DFT results

Within HSE06 + SOC, holes in BaP3 (C2/m) is found to have a Seebeck coefficient S at T = 300 K and doping concentration 1e+18 cm⁻³ of 568 μV K⁻¹, a Seebeck coefficient S at T = 300 K and doping concentration 1e+19 cm⁻³ of 371 μV K⁻¹, a Seebeck coefficient S at T = 300 K and doping concentration 1e+20 cm⁻³ of 189 μV K⁻¹ and a Seebeck coefficient S at T = 300 K and doping concentration 1e+21 cm⁻³ of 90 μV K⁻¹.

BaGaGeH (P3m1) was studied in hybrid DFT (HSE06), where its optical dielectric constant equals 14.3, its refractive index equals 3.78, its double refraction equals 0.809, its reflectance in the transparent region below the gap equals 0.338 and its optical polarizability equals 16.6 Å³ per formula unit.

La₃Mo₂O₁₀ (P1) was studied in r2SCAN+U and HSE06, where its optical dielectric constant equals 4.40, its lattice contribution to the permittivity ε_latt equals 19.3, its refractive index equals 2.10, its double refraction equals 0.109, its reflectance in the transparent region below the gap equals 0.126 and its optical polarizability equals 27.3 Å³ per formula unit.

Within DFT (r2SCAN), O₁₃Rb₂Ti₆ (C2/m) is found to have a formation energy per atom of -3.19 eV per atom.

Within DFT (r2SCAN), GeMn₄Se₈ (F4̄3m) (300 K) (remark: metallic, and in good metals electrons carry most of the heat; the lattice part leaves out scattering by electrons, so may be too high) is found to have a lattice thermal conductivity (kL) of 1.5 W/m·K, a κ_lat without phonon-isotope scattering of 1.5 W/m·K, a lattice contribution to the thermal conductivity with 100 nm grains of 1.1 W/m·K, a lattice contribution to the thermal diffusivity of 0.83 mm²/s, an isochoric heat capacity Cv of 1.76 MJ/(m³ K) and a heat-capacity-weighted anharmonic phonon linewidth as a percentage of frequency of 2.4.

Within DFT (r2SCAN), STeZn₂ (P4̄m2) (300 K) is found to have a frequency at which the normalised accumulated lattice thermal conductivity reaches 50% of 43 1/cm and a frequency at which the normalised accumulated lattice thermal conductivity reaches 90% of 67 1/cm.

In experiments on CrCl3 (R-3), the saturation moment per atom is 0.72 μB (in a saturating field, magnetometry). CrCl3 (C2/m) was studied in r2SCAN+U+rVV10, where its total magnetic moment per atom equals 0.75 Bohr magnetons per atom.

Within DFT (r2SCAN), Mg2Rh (I4/mmm) is found to have a maximum phonon energy of 43 meV.